Mo8BS16Br3 (R3)
functional: HSE06 hybrid DFT
computed minimum vertical gap between the valence and conduction bands: 2.11 eV

orthorhombic Zn3Ru8Te19 (Cmc2_1)
functional: HSE06 hybrid DFT
computed minimum vertical gap between the valence and conduction bands: 1.34 eV

tetragonal KSrTiTaO6 (P4mm)
functional: HSE06 hybrid DFT
computed minimum vertical gap between the valence and conduction bands: 3.52 eV
computed Eg^SOC: 3.00 eV

rhombohedral Zn3MoO6 (R3)
functional: r2SCAN meta-GGA
computed minimum vertical gap between the valence and conduction bands: 2.10 eV

cubic TiPtPb (F-43m)
functional: HSE06 hybrid DFT
computed minimum vertical gap between the valence and conduction bands: 2.00 eV

2H-molybdenum disulfide (P6_3/mmc)
functional: r2SCAN+rVV10
computed minimum vertical gap between the valence and conduction bands: 1.78 eV

trigonal VBO4 (P3_121)
functional: r2SCAN+U
computed minimum vertical gap between the valence and conduction bands: 3.47 eV

tetragonal ordered Mg2.75Hg0.25As2 (I4_1)
functional: HSE06 hybrid DFT
computed minimum vertical gap between the valence and conduction bands: 1.48 eV

monoclinic vanadium pentoxide (P2_1/m)
functional: r2SCAN+U
computed minimum vertical gap between the valence and conduction bands: 2.39 eV
experiment: V2O5 (Pmmn): smallest direct gap 2.3 eV (powder, diffuse reflectance)

trigonal CaTa3ON5 (P3_1)
functional: HSE06 hybrid DFT
computed minimum vertical gap between the valence and conduction bands: 3.19 eV
crystallographic density Dx: 9.19 g/cm³

monoclinic Tl2Hg2ZnS4 (C2/c)
functional: HSE06 hybrid DFT
computed minimum vertical gap between the valence and conduction bands: 1.90 eV

orthorhombic Cs2Cu2W3O12 (P2_12_12_1)
functional: r2SCAN+U
computed minimum vertical gap between the valence and conduction bands: 2.61 eV

tetragonal MgAl2GeAs4 (I-4)
functional: HSE06 hybrid DFT
computed minimum vertical gap between the valence and conduction bands: 1.39 eV
computed Eg^SOC: 1.19 eV

monoclinic Rb2ThSe3 (C2/m)
functional: HSE06 hybrid DFT
computed minimum vertical gap between the valence and conduction bands: 3.49 eV
computed Eg^SOC: 3.37 eV

tetragonal BaBiO2I (I4_1/amd)
functional: HSE06+D3
computed minimum vertical gap between the valence and conduction bands: 4.26 eV
crystallographic density Dx: 7.03 g/cm³
energy relative to competing phases: 6 meV atom⁻¹

rocksalt lanthanum nitride
functional: r2SCAN meta-GGA
computed minimum vertical gap between the valence and conduction bands: 0.20 eV

orthorhombic InAl2Sb3 (Amm2)
functional: HSE06 hybrid DFT
computed minimum vertical gap between the valence and conduction bands: 1.41 eV

triclinic CuZnGe3P5 (P1)
functional: HSE06 hybrid DFT
computed minimum vertical gap between the valence and conduction bands: 1.77 eV

rhombohedral BeMoN2 (R3m)
functional: r2SCAN+rVV10
computed minimum vertical gap between the valence and conduction bands: 1.30 eV

orthorhombic hafnium oxide (Pbcn), no spin
functional: HSE06 hybrid DFT
computed minimum vertical gap between the valence and conduction bands: 6.45 eV
crystallographic density Dx: 9.49 g/cm³
experiment: HfO2 (phase not stated): smallest direct gap 5.9 eV; HfO2 (tetragonal, P42/nmc): density 10010 kg/m³

orthorhombic lutetium stannate (Imma)
functional: HSE06 hybrid DFT
computed minimum vertical gap between the valence and conduction bands: 3.91 eV
crystallographic density Dx: 8.42 g/cm³
energy relative to competing phases: 90 meV atom⁻¹

orthorhombic KLiO (Cmce)
functional: HSE06 hybrid DFT
computed minimum vertical gap between the valence and conduction bands: 4.12 eV

MgZnSe2 (Pmn21)
functional: HSE06 hybrid DFT
computed minimum vertical gap between the valence and conduction bands: 2.98 eV

cubic Ba4ZnGa12Ge4P6 (I-43m)
functional: HSE06 hybrid DFT
computed minimum vertical gap between the valence and conduction bands: 1.35 eV